DFT results

Q: What does PBEsol give for AgPt5 [P4/mmm, #123]?
A: The 300 K lattice-scattering resistivity in the basal plane is 12.22 μΩ·cm, the phonon-induced electrical resistivity in the c direction at 300 K is 21.66 μΩ·cm, the electron-phonon coupling constant λ is 0.471 and the conduction-electron mean free path at 300 K is 6.040 nm.

Task: estimate the SCAN result for Ge2C [I-4m2, #119].
Answer: average DOS within approximately ±0.4 eV of the Fermi level 0.053 states/eV per atom

Q: What does HISS+SOC give for ordered Cs2Te0.5Se0.5 [P4/mmm, #123]?
A: The bulk modulus B_0 is 12 GPa.

Q: What does r²SCAN give for NiCuAg3 [Cm, #8] (at 16 gigapascals)?
A: The average volume per atom is 13.4 Å3/atom.

Task: estimate the MS-PBEl result for Cu2HgSnSe3Te [Cm, #8].
Answer: average DOS within approximately ±0.2 eV of the Fermi level 0.072 states/eV per atom

Task: estimate the r²SCAN-L result for ordered W0.5Mo0.5Si2 [P4/nmm, #129].
Answer: formation energy from the elements -0.27 eV atom⁻¹

Q: What does AM05 give for Ta2CuPdAl2 [C2/m]?
A: The average volume per atom is 14.7 Å3/atom.

Task: estimate the r²SCAN result for LaInSi2 [P-3m1, #164] (-4.5% equibiaxial strain in (11-20)).
Answer: average volume per atom 22.7 Å3/atom

Task: estimate the MS0 result for ordered Hf0.5Ti0.5SnC2 [P3m1, #156].
Answer: conduction-band effective mass 0.52 m_e

Q: What does AM05 give for TaWS3Te [P3m1, #156] (remark: doubtful: it includes the strain energy of another functional's geometry)?
A: The formation energy from the elements is -0.71 eV atom⁻¹.

Task: estimate the MACE-MPA-0 (machine-learned potential) result for PdNiAs [P-62m, #189].
Answer: lowest q = 0 optical phonon frequency ν_opt (minus sign if imaginary) 67.68 cm-1

Task: estimate the HSE06 result for Sc2HfN [Immm, #71] (-1.2% equibiaxial strain in (001)).
Answer: average DOS within approximately ±0.2 eV of the Fermi level 0.480 states/eV per atom, Fermi velocity averaged over the Fermi surface 3.770 10⁵ m/s, strain-induced change in total energy 5.166 meV per atom and half-trace of the in-plane stress tensor (compression negative) -3.907 GPa

Task: estimate the PBEsol+DMFT result for Nb6InSn [Pm-3, #200].
Answer: long-time d-shell moment in the paramagnet (maximum over sites) 0.190 Bohr magnetons, maximum instantaneous local moment of a d shell 1.752 Bohr magnetons and ratio of the quasiparticle effective mass to the band mass 1.143

Task: estimate the optB86b-vdW result for HfV2C2 [R-3m, #166].
Answer: formation energy from the elements -0.63 eV atom⁻¹

Task: estimate the r²SCAN result for Rb2PbCd2Se4 [C2/m, #12] (remark: without LO-TO splitting).
Answer: highest-frequency Γ mode without LO–TO splitting 200 cm-1

Task: estimate the EAM (force field) result for ZrTiPd [P4/nmm, #129] (-0.8% equibiaxial strain in (001)) (remark: doubtful: it relaxed to a cell whose proportions differ from the given one's by over 8%).
Answer: strain-induced change in total energy 0.260 meV per atom and half-trace of the in-plane stress tensor (compression negative) -0.262 GPa

Task: estimate the r²SCAN result for beta-TeO3.
Answer: a-axis length 4.945 Å, lattice constant c 13.08 Å, ρ 6.317 g cm⁻³ and average nearest-neighbor distance 1.917 Å
Experimentally, TeO3 (R-3c) has a = 4.901, c = 13.03 Å (powder X-ray diffraction) and a density of 5.1 g/cm³.

Task: estimate the MS2 result for MgYPdAg [F-43m, #216].
Answer: average volume per atom 19.8 Å3/atom

Task: estimate the PBEsol result for Al3P2As [Pmm2, #25].
Answer: lowest q = 0 optical phonon frequency ν_opt (minus sign if imaginary) 73.17 cm-1, average high-frequency dielectric constant 8.692, isotropic average of the lattice thermal conductivity tensor at 300 K 35.67 W m⁻¹ K⁻¹, lattice thermal conductivity (κ_xx + κ_yy + κ_zz)/3 at 300 K with one isotope per element 35.67 W m⁻¹ K⁻¹ and isotropically averaged refractive index n(λ → ∞) 2.948

Q: What does LDA give for ordered BeSnP1.5As0.5 [C2, #5]?
A: The harmonic mean of the directional hole effective masses is 0.204 m_e.

Q: What does WC give for SrMgZnGa2 [I-4m2, #119]?
A: The formation energy from the elements is -0.40 eV atom⁻¹.

Task: estimate the r²SCAN+D3(BJ) result for TiPt2Se6 [P-3m1].
Answer: lowest q = 0 optical phonon frequency ν_opt (minus sign if imaginary) 24.71 cm-1

Q: What does r²SCAN give for La4Cu2LiZnSi4 [Imm2, #44]?
A: The average DOS within approximately ±0.4 eV of the Fermi level is 0.523 states/eV per atom and the maximum zone-centre vibrational frequency of the computational cell is 477.2 cm-1.

Q: What does r²SCAN give for TaTe4 [P4/mcc, #124] (uniaxial strain ε = -0.8% along [001])?
A: The average transverse strain is 0.079 %.

Task: estimate the PET-OMat-S (machine-learned potential) result for LiCuIn2Te4 [I-42m, #121].
Answer: average volume per atom 32.4 Å3/atom

Q: What does PBEsol give for NiSiO3 [R3c, #161]?
A: The average volume per atom is 8.4 Å3/atom.

Task: estimate the DD-RSH-CAM+SOC result for ordered Cs0.25Rb0.75I2 [Cm, #8].
Answer: calculated minimum direct band gap 1.982 eV

Task: estimate the r²SCAN result for MgAuCuGa [F-43m, #216].
Answer: ρ 9.559 g cm⁻³, average nearest-neighbor distance 2.714 Å, a-axis length 6.269 Å and ⟨d⟩ from the Au site to its 8 NNs 2.714 Å

Q: What does MACE-MPA-0 (machine-learned potential) give for ordered Cd2Sn0.5Ge0.5O4 [C2/m, #12] ((010)-plane biaxial strain: +1.5%, cell clamped out of plane) (remark: without LO-TO splitting)?
A: The highest-frequency Γ mode without LO–TO splitting is 573 cm-1.

Task: estimate the PBEsol result for Na4SrP2 [R-3m, #166].
Answer: bulk modulus B_0 32 GPa

Q: What does PBEsol give for Na2SrMgBi2 [P-4m2, #115] (remark: doubtful: the gap is so narrow that the bands may be crossed or inverted)?
A: The calculated energy gap is 0.04 eV.

Q: What does optB88-vdW give for Cu7Te [Fm-3m]?
A: The average DOS within approximately ±0.2 eV of the Fermi level is 0.388 states/eV per atom.